Simulation summary

1. CaPd2As2 (I4/mmm): MACE-MPA-0 (machine-learned potential) volume 19.4 Å³/atom
2. wurtzite AlSb, +1.5% biaxial strain in the (0001) plane: MACE-MPA-0+D3(BJ) (machine-learned potential) volume 29.5 Å³/atom; vs measured: unstrained AlSb (F-43m): volume = 28.86 Å³/atom (diffraction)
3. TiMoN (I41md, #109): PBE volume 12.2 Å³/atom
4. Na6CdI8 (Fm-3m): PBE+D3 volume 34.2 Å³/atom